DFT results

GGA-PBE run on Sc2InAlN4 [C2/m, No. 12] (remark: without LO-TO splitting) finished: highest optical phonon frequency at Γ = 635 cm-1
optB88-vdW run on body-centered cubic sodium finished: C44 = 7.07 GPa, ν_VRH = 0.309 [measured: C44 4.2 GPa (300 K), Poisson's ratio 0.315 (bcc, 90 K)]
GGA-PBEsol run on NbCrN2 [Pmm2, No. 25] finished: a-axis lattice constant = 2.733 Å, cell parameter along the b axis = 2.807 Å, unit cell dimension c = 4.839 Å, density = 7.735 g cm⁻³, mean nearest-neighbour distance = 2.096 Å
r2SCAN meta-GGA run on Sc2BiSbSe4Te2, two-dimensional structure, isotropic in-plane strain of -1% (remark: doubtful) finished: conduction band minimum below the vacuum level = 3.13 eV
MACE-MPA-0 (machine-learned potential) run on LaSO [Cmce, No. 64], uniaxial [100] strain of +1.5%, laterally clamped finished: lowest ω_opt(Γ) (< 0 if imaginary) = 102.6 cm-1
AM05 run on Zn2AsBr [R3m, No. 160], [0001]–[1-100] shear strain: +1.5% finished: elastic strain energy = 0.101 meV atom⁻¹, shear stress = 0.046 GPa
GGA-PBEsol run on HfPtSe10, sheet finished: work function φ = 5.28 eV
GGA-PBE run on SnSiO4 [Cmmm], +0.75% biaxial strain in the (001) plane finished: lowest ω_opt(Γ) (< 0 if imaginary) = 146.0 cm-1, direction-averaged optical dielectric constant = 4.190
GGA-PBE run on CdMg3S2Se2 [P3m1], at 8 GPa finished: volume = 22.6 A^3/atom
PET-MAD-S 1.6 (machine-learned potential) run on KLaTi2O6 [Pmm2, No. 25], [001]–[010] shear strain: +5.4% finished: elastic strain energy = 11.02 meV atom⁻¹, shear stress = 5.473 GPa
GGA-PBEsol run on Ag3Zn3CdSn [Pmm2, No. 25], (100) plane strained biaxially by -1.6% (remark: doubtful: the k-mesh, or the interpolation on it, may be too coarse) finished: density of electronic states g(E) within roughly 0.2 eV on either side of the Fermi level = 0.313 states/eV per atom
DFT-LDA run on CrW3C2N2 [Fmm2, No. 42], (001) plane strained biaxially by +2.4% finished: density of electronic states g(E) within roughly 0.2 eV on either side of the Fermi level = 0.407 states/eV per atom
GGA-PBEsol run on In2Ga2SiO8 [C2/m] (remark: doubtful: it includes the strain energy of another functional's geometry) finished: formation enthalpy = -1.90 eV per atom
r2SCAN meta-GGA run on TiV3O8 [Cm], -2.4% biaxial strain in the (001) plane finished: a-axis lattice constant = 11.74 Å, cell parameter along the b axis = 3.619 Å, unit cell dimension c = 6.589 Å, density = 4.062 g cm⁻³, mean nearest-neighbour distance = 1.798 Å, distance from vanadium to the closest atom in its first coordination shell = 1.663 Å
GGA-PBE run on clausthalite (lead(II) selenide) finished: shear modulus (VRH average) = 27.25 GPa, Hill-averaged Young's modulus = 68.45 GPa, C11 = 115.4 GPa, C12 = 12.42 GPa, C44 = 17.27 GPa [measured: shear modulus 25.3 GPa (300 K, ultrasonic pulse-echo), Young's modulus 64.8 GPa, C11 117.8 GPa (cubic, single crystal, 298 K), C12 19.8 GPa (rock salt, 195.8 K), C44 15.9 GPa (300 K)]
GGA-PBEsol run on NiCu3 [P-6m2, No. 187] finished: volume = 11.0 A^3/atom
GGA-PBE run on Au3Cd2 [C2/m, No. 12], uniaxial strain ∥ [010]: +0.5% finished: density of electronic states g(E) within roughly 0.2 eV on either side of the Fermi level = 0.259 states/eV per atom
GGA-PBEsol run on Fe5Ni [Cmmm, No. 65], uniaxial [100] strain of +1%, laterally clamped finished: density of electronic states g(E) within roughly 0.2 eV on either side of the Fermi level = 1.051 states/eV per atom, spin polarization near the Fermi level = 13.53 %, maximum site-projected spin moment = 2.366 μB, elastic strain energy = 1.025 meV atom⁻¹, uniaxial stress σ (positive in tension) = 2.582 GPa
GGA-PBE run on KCuNbN2 [P-4m2, No. 115], (100) plane strained biaxially by +0.8% finished: density of electronic states g(E) within roughly 0.2 eV on either side of the Fermi level = 0.561 states/eV per atom, elastic strain energy = 0.695 meV atom⁻¹, mean in-plane stress (negative in compression) = 0.749 GPa
MACE-MPA-0 (machine-learned potential) run on WTi [P2_1/m, No. 11] finished: volume = 16.2 A^3/atom
GGA-PBEsol run on lithium arsenide [Fm-3m, No. 225] finished: calculated E_g = 1.15 eV
PET-OMat-S (machine-learned potential) run on InScZnO4 [R3m, No. 160], (11-20) plane strained biaxially by +0.8% finished: volume = 13.2 A^3/atom
SCAN run on RuNiSi4 [R-3m, No. 166], pressurized to 8 GPa finished: volume = 13.2 A^3/atom
GGA-PBEsol run on Ba2TiSnO6 [P4/mmm, No. 123], uniaxial strain ∥ [100]: +1.5% (remark: doubtful) finished: effective mass of electrons = 0.67 m_e
GGA-PBE run on zirconium(IV) sulfide [P4_2/nmc, No. 137] finished: volume = 20.9 A^3/atom
GGA-PBE run on MgCdS2 [R3m], +2% biaxial strain in the (0001) plane, other dimensions held finished: effective mass of electrons = 0.19 m_e
PET-MAD-S 1.6 (machine-learned potential) run on SnPbSe2 [R-3m, No. 166], (10-10) plane strained biaxially by -3.6% finished: lowest ω_opt(Γ) (< 0 if imaginary) = -35.58 cm-1
GW (G0W0 from PBE) run on germanium(II) oxide [P4/nmm, No. 129], pressurized to 0.5 GPa finished: calculated smallest direct gap = 2.501 eV
PET-OMat-S (machine-learned potential) run on MoPt2Si3 [Pmc2_1, No. 26] finished: volume = 15.0 A^3/atom [measured: volume 14.57 Å³/atom (293 K, diffraction)]
rev-vdW-DF2 run on ordered Sn0.5Ge0.5O [Cm, No. 8] finished: orientationally averaged effective hole mass (harmonic average) = 1.089 m_e
r2SCAN meta-GGA run on ordered Hf0.75Zr0.25Se2, two-dimensional structure, isotropic in-plane strain of +1.5% finished: conduction band minimum below the vacuum level = 4.97 eV
HSE06+D3(BJ) run on magnesium tin nitride [P3m1, No. 156] finished: calculated smallest direct gap = 0.728 eV [measured: MgSnN2 (alloy, Fm-3m): band gap 2.3 eV]